First-principles data

HSE06@PBE gives O₈Si₃Zr (P3, No. 143) (at 1.5 GPa) a theoretical lowest direct band-gap energy E_dir of 6.955 eV.
MACE-MPA-0+D3(BJ) (machine-learned potential) predicts that Sb2Te3 (Pnma) (remark: without LO-TO splitting) has a highest optical phonon frequency at Γ of 157 cm⁻¹. As measured, Sb2Te3 (rhombohedral, R-3m) has a highest zone-centre phonon of 165 cm⁻¹ (Raman spectroscopy).